Crystal; Symmetry; Case; Theory; Remark; Result; observed
Ru2NiPtGeSi3; Pm; 2 + 2 superlattice; PBE; -; formation energy from the elements -0.54 eV atom⁻¹; -
WSTe; -; two-dimensional crystal, parallel bilayer, S-on-W stacking; PBE+D3(BJ); doubtful; IP 3.21 eV; -
tetragonal PtCoFe; I4mm, No. 107; -; PBEsol; -; formation energy from the elements -0.05 eV atom⁻¹; -
BiSbSeTe2; -; two-dimensional crystal, 180°-twisted bilayer, Te-on-Sb stacking; PBE+D3(BJ); doubtful; IP 4.88 eV; -
trigonal ordered In0.5Ga0.5Sb; P3m1, No. 156; 4/4 superlattice; PET-OMat-S (machine-learned potential); -; formation energy from the elements -0.10 eV atom⁻¹; -
Bi2Te3; -; two-dimensional crystal, bilayer, 180° twist, Te above subsurface Te; HSE06; -; theoretical lowest direct bandgap 1.010 eV; -
trigonal Ga3SbAs2; P3m1, No. 156; -; PBE; -; cell volume per atom 25.8 A^3/atom; -
tetragonal ordered Ba0.5Sr0.5TiO3; P4mm, No. 99; 1/1 superlattice; HSE06; -; theoretical electronic band gap 3.21 eV; Ba0.5Sr0.5TiO3 (alloy, Pm-3m): optical gap 3.96 eV (film)
tetragonal SnCsBr2Cl; P4/mmm, No. 123; -; PBEsol; doubtful: the gap is so narrow that the bands may be inverted; orientationally averaged effective hole mass (harmonic average) 0.031 mₑ; -
Sn2SeS3; C2; -; r²SCAN; -; cell volume per atom 29.8 A^3/atom; -
orthorhombic MoTaZr; Cmmm, No. 65; 1/1 superlattice; RPBE; doubtful: it includes the strain energy of another functional's geometry; formation energy from the elements 0.08 eV atom⁻¹; -
CoTa2; Fm-3m; -; PBEsol; -; "density of states N(E) averaged over approximately EF ± 0.4 eV 1.155 states/eV per atom; spin polarisation in the vicinity of the Fermi level 11.57 %; maximum atom-resolved spin moment 0.534 μ_B"; -
hexagonal ordered Mo0.5W0.5Ru2Co; P-6m2, No. 187; 1/1 superlattice; revPBE; -; theoretical electronic band gap 0.00 eV; -
trigonal ordered ZrSTe0.5Se0.5; P3m1, No. 156; -; PBE+D3(BJ); doubtful; unit-cell edge length c 24.16 Å; -
M'-YTaO4; P2/c; -; MACE-MPA-0 (machine-learned potential); -; cell volume per atom 12.7 A^3/atom; volume 12.22 Å³/atom (diffraction)
orthorhombic Fe4RuPd; Cmmm, No. 65; 1/1 superlattice; RPBE; doubtful: it includes the strain energy of another functional's geometry; formation energy from the elements 0.07 eV atom⁻¹; -